First-principles data

Task: estimate the PBE result for 2H delafossite InCuO2.
Answer: a 3.360 Å, c-axis lattice parameter 11.68 Å, density ρ 6.117 g/cm³, mean distance to the closest neighbouring atom 1.942 Å and avg. distance from In to its 6 NNs 2.215 Å

Task: estimate the PBE+D3(BJ) result for a freestanding sheet of B2S2Te (two layers, parallel, S over S).
Answer: a 3.097 Å, mean distance to the closest neighbouring atom 2.044 Å, vertical distance between the top and bottom atoms 16.50 Å and distance between the centres of the two layers 10.01 Å

Task: estimate the PBE+D3(BJ) result for a sheet of TiSeTe (two layers, turned 180°, Se over Te).
Answer: a 3.575 Å, mean distance to the closest neighbouring atom 2.608 Å, vertical distance between the top and bottom atoms 10.22 Å and distance between the centres of the two layers 6.904 Å

Q: What does PBE+D3(BJ) give for a freestanding sheet of WS2 (two layers, turned 180°, S over S)?
A: The a is 3.156 Å, the mean distance to the closest neighbouring atom is 2.409 Å, the vertical distance between the top and bottom atoms is 9.805 Å and the distance between the centres of the two layers is 6.652 Å.

Experiment gives GaNb3 (Pm-3n) a = 5.164 Å (diffraction).
Q: What does PBE give for A15 GaNb3?
A: The a is 5.178 Å, the density ρ is 8.336 g/cm³, the mean distance to the closest neighbouring atom is 2.665 Å and the avg. distance from Ga to its 12 NNs is 2.895 Å.

Q: What does PBE+D3(BJ) give for a freestanding sheet of TiSSe (two layers, parallel, S over Ti)?
A: The a is 3.421 Å, the mean distance to the closest neighbouring atom is 2.454 Å, the vertical distance between the top and bottom atoms is 9.001 Å and the distance between the centres of the two layers is 6.002 Å.

Q: What does PBE+D3(BJ) give for a freestanding sheet of SiSSe (two layers, parallel, Se over Se)?
A: The a is 3.373 Å, the mean distance to the closest neighbouring atom is 2.372 Å, the vertical distance between the top and bottom atoms is 8.660 Å and the distance between the centres of the two layers is 5.899 Å.

Task: estimate the PBE result for Zn2SSe (space group P-4m2).
Answer: a 3.954 Å, c-axis lattice parameter 5.588 Å, density ρ 4.596 g/cm³, mean distance to the closest neighbouring atom 2.400 Å and avg. distance from Se to its 4 NNs 2.464 Å